Q: What does GGA-PBEsol give for bcc Rb?
A: The c44 is 2.02 GPa and the ν (Hill average) is 0.358.
Experiment gives it a C44 of 1.71 GPa (cubic, single crystal, 170 K) and a Poisson's ratio of 0.352 (Voigt-Reuss-Hill average of measured elastic constants).

Task: estimate the PET-OMAD-S (machine-learned potential) result for AlB2-type TaB2 [P6/mmm].
Answer: average volume per atom 9.0 Å3/atom
Measurements on it find a volume of 8.93 Å³/atom (diffraction).

Task: estimate the DFT-LDA result for InP (at 4 GPa).
Answer: c44 45.63 GPa, ν (Hill average) 0.334, polycrystalline longitudinal sound velocity 5.093 km/s, transverse elastic wave velocity in the polycrystal 2.546 km/s and Debye temperature from elastic constants 296.4 K
Experiment gives InP (F-43m) at ambient pressure a C44 of 45.6 GPa and a Poisson's ratio of 0.292 (isotropic average of measured elastic constants). Experiment gives InP (zincblende, F-43m) at ambient pressure a longitudinal speed of sound of 5.13 km/s (300 K), a transverse speed of sound of 3.103 km/s (300 K, one of two shear modes) and a Debye temperature of 321 K (0 K).

Task: estimate the PET-OMAD-S (machine-learned potential) result for Ba3Sr5 [I4/mmm].
Answer: bulk modulus B 10 GPa

Task: estimate the r²SCAN result for HfWVC2 [R3m].
Answer: near-Fermi-level density of states (DOS, window half-width ≈ 0.2 eV) 0.295 states/eV per atom, G_VRH 157.2 GPa, Young's modulus (Voigt–Reuss–Hill average) 389.9 GPa, c11 460.1 GPa, c12 110.8 GPa and c13 155.8 GPa

Q: What does GGA-PBE give for NbCo2Al [P4/mmm] (on the lattice of NbRu2Al)?
A: The computed bandgap energy is 0.00 eV.

Q: What does GGA-PBEsol give for GaBPSb [P3m1] (+3% biaxial strain in the (0001) plane)?
A: The computed E_g (direct) is 0.408 eV.

Q: What does WC give for Ru2RhAl3 [P-3m1] (remark: doubtful)?
A: The near-Fermi-level density of states (DOS, window half-width ≈ 0.4 eV) is 0.501 states/eV per atom.

Q: What does GGA-PBEsol give for hexagonal ReB2 (at 16 GPa)?
A: The average volume per atom is 8.6 Å3/atom.
When ReB2 (P63/mmc) at ambient pressure is measured, the volume is 9.08 Å³/atom (diffraction).

Task: estimate the HSE result for CoTe [P6_3/mmc] (on the lattice of RhTe).
Answer: maximum site-projected spin moment 1.526 μ_B

Task: estimate the GGA-PBEsol result for WSi3C4 [P3m1].
Answer: c33 526.6 GPa, c44 109.0 GPa, ν (Hill average) 0.237, polycrystalline longitudinal sound velocity 8.427 km/s, transverse elastic wave velocity in the polycrystal 4.950 km/s and Debye temperature from elastic constants 735.7 K

Q: What does GGA-PBEsol give for NbW3 [Pm-3m]?
A: The lowest optical phonon frequency at Γ (imaginary shown as negative) is 102.7 cm-1.